Simulation summary

In₂PSb (space group P-4m2), in the unit cell of In₂PAs
functional: DFT (PBE)
theoretical energy band gap: 0.00 eV

SnGe (space group Imm2), (001) biaxial strain, ε_∥ = +1%, ε_⊥ = 0
functional: PBE+rVV10L
theoretical energy band gap: 0.00 eV

Ge2Sc2S5 (space group P-3m1)
functional: HSEsol
theoretical energy band gap: 1.32 eV

TaReS₃Te (space group P3m1)
functional: rev-vdW-DF2
theoretical energy band gap: 0.00 eV

Sc₂Ge₂Se₅ (space group P-3m1)
functional: DFT-LDA
theoretical energy band gap: 0.76 eV

HfSnS₄, two-dimensional crystal
functional: AM05
theoretical energy band gap: 0.27 eV

SrCaTiMnO6 (space group Pmmm), +1.5% biaxial strain in the (001) plane
functional: DFT (PBEsol)
theoretical energy band gap: 0.00 eV

Ca122 (CaFe₂As₂) (space group I4/mmm), in the unit cell of CaPd₂As₂
functional: DFT (PBEsol)
theoretical energy band gap: 0.00 eV

LaBiAl₂O₆ (space group R32)
functional: revPBE
theoretical energy band gap: 2.84 eV

Cu₂AlGaO₄ (space group P-3m1)
functional: GW (G₀W₀@PBE)
theoretical energy band gap: 2.56 eV
measured: CuAl0.5Ga0.5O2 (alloy, R-3m): band gap = 2.84 eV (optical absorption)

Fe2GaAs (space group P21)
functional: DFT (PBE)
theoretical energy band gap: 0.00 eV

cubic KCdF3 (space group Pm-3m), at 1.5 GPa
functional: HSE06 hybrid DFT
theoretical energy band gap: 5.10 eV